{"formula": "BaSn2PAs", "sg": "P4mm", "xc": "WC", "remark": "doubtful", "average DOS within approximately ±0.2 eV of the Fermi level [states/eV per atom]": 0.435}
{"formula": "Pd2Ni3", "sg": "R-3m", "xc": "EAM (force field)", "remark": "without LO-TO splitting", "highest optical phonon frequency at Γ [cm-1]": 270}
{"formula": "TaWAl6", "sg": "P4/mmm", "xc": "EAM (force field)", "softest optical mode frequency at q = 0 (negative if unstable) [cm-1]": 66.66}
{"formula": "Rh3Si2", "sg": "P-3m1", "case": "+1% biaxial strain in the (0001) plane", "xc": "DFT (r2SCAN)", "average DOS within approximately ±0.2 eV of the Fermi level [states/eV per atom]": 0.227, "E_strain [meV per atom]": 2.925, "mean biaxial stress (tension positive) [GPa]": 3.362}
{"formula": "Zn4HfSnO8", "sg": "P2/m", "xc": "DFT (PBEsol)", "hole effective mass (harmonic mean over directions) [m_e]": 1.207}
{"formula": "Mg2Hg3STe4", "sg": "Cm", "xc": "SCAN", "remark": "doubtful", "hole effective mass (harmonic mean over directions) [m_e]": 0.108}
{"formula": "VIrSi2", "sg": "Pmc21", "case": "with the lattice vectors of TiIrSi2", "xc": "DFT (PBEsol)", "average distance from each atom to its closest neighbor [Å]": 2.383, "mean bond length between the V site and its 7 nearest neighbours [Å]": 2.564}
{"formula": "Sn4SSe3", "sg": "Pm", "case": "under uniaxial strain of -1% in the [001] direction", "lab value": "unstrained Sn4SSe3 (alloy, Pnma): band gap = 0.94 eV (300 K)", "xc": "HSEsol", "computed band gap [eV]": 1.04}
{"formula": "L21 AuAgZn2", "xc": "DFT (PBE)", "elastic modulus C44 [GPa]": 51.50, "polycrystalline Poisson's ratio ν (Hill average)": 0.405}
{"formula": "YbReMnSb2", "sg": "P3m1", "case": "under uniaxial strain of -1.5% in the [0001] direction", "xc": "DFT (PBE)", "remark": "4f moments left out", "spin polarisation of the electronic states near the Fermi level [%]": 45.15, "maximum spin magnetic moment on a single atom [Bohr magnetons]": 2.720, "E_strain [meV per atom]": 0.783, "stress along the uniaxial loading direction (positive for tension) [GPa]": -0.548}
{"formula": "alpha-diplatinum silicide", "case": "biaxially strained by +2.4% in the (110) plane", "xc": "vdW-DF", "remark": "doubtful: the differences between the cells may be largely numerical noise or rounding", "softest optical mode frequency at q = 0 (negative if unstable) [cm-1]": 103.5}
{"formula": "HfZrSi2O8", "sg": "Pm", "xc": "SevenNet-l3i5 (machine-learned potential)", "mean atomic volume [Å³ per atom]": 11.0}